Within r2SCAN meta-GGA, Mg3Sb2 in P-3m1 (-1.5% strain along [11-20], no Poisson relaxation) is found to have a theoretical band gap of 0.57 eV. Experiment gives unstrained Mg3Sb2 (P-3m1) a band gap of 0.82 eV (0 K). Within DFT (PBEsol), YPb3S4 in Pm-3m is found to have a bulk modulus of 65 GPa. Within PET-OMAD-S (machine-learned potential), perovskite-type YRh3B is found to have a volume of 14.3 Å³ per atom. When it is measured, the volume is 14.44 Å³/atom (diffraction). Within PW91, purple gold (AuAl2) is found to have a density of states within about 0.2 eV of the Fermi level of 0.304 states/eV per atom and a mean Fermi velocity of 10.87 10⁵ m/s.